Formula  Symmetry  experiment  Theory  Remark  Atomic volume [A^3/atom]
chalcopyrite zinc germanium arsenide  -  volume = 22.40 Å³/atom (diffraction)  SOGGA11  -  23
TlAlSe2  I4/mcm  -  DFT-HSE06  -  27
YIr2O6  P-31m  -  DFT-PBEsol  not the ground state  12
Al4NPAs2  I-42m  -  PET-MAD-S 1.6 (machine-learned potential)  -  18